formula & symmetry & case & experiment & method & volume [Å³ per atom] \\
\hline
SrIn$_{2}$P$_{2}$ & P6$_{3}$/mmc, #194 & +1.5% [0001] uniaxial strain & unstrained SrIn2P2 (P63/mmc): volume 25.86 Å³/atom (90 K, diffraction) & PBEsol & 26.0 \\
W$_{3}$MoSe$_{3}$Te$_{5}$ & Pm, #6 & +0.8% [010] uniaxial strain & - & PBE+D3(BJ) & 23.0 \\
NaLaRu$_{2}$O$_{6}$ & I-42m, #121 & -1.6% biaxial strain parallel to (001) & - & SevenNet-0 (machine-learned potential) & 11.8 \\
KNa7Co2O6 & C2/m & - & - & PBE+U & 16.0 \\
Ba2Zr6BCl17 & I4/m & -2.4% biaxial strain in the (110) plane & unstrained Ba2Zr6BCl17 (I4/m): volume 25.01 Å³/atom (diffraction) & PBEsol & 23.9 \\
BaCaZr$_{2}$O$_{6}$ & Cmmm, #65 & - & - & rigid-ion Morse (force field) & 14.2 \\
SrLaInO$_{4}$ & I4mm, #107 & - & - & RPBE & 16.1 \\
La$_{2}$Sc$_{2}$SnSi & I4mm, #107 & - & - & MACE-MPA-0 (machine-learned potential) & 27.2 \\
platinum & - & - & volume 15.09 Å³/atom (diffraction) & GFN1-xTB (tight binding) & 17.3 \\
Co2Ni6Si3Ge & P3m1 & at 5 GPa & - & PET-OMat-S (machine-learned potential) & 10.8 \\
stishovite (silicon dioxide) & P4$_{2}$/mnm, #136 & pressurized to 4 GPa & SiO2 (P42/mnm) at ambient pressure: volume 7.77 Å³/atom (diffraction) & PET-OMat-S (machine-learned potential) & 7.9 \\
Hg4ZnS5 & R3m & -2.4% biaxial strain in the (10-10) plane & - & PBE+D3 & 24.3 \\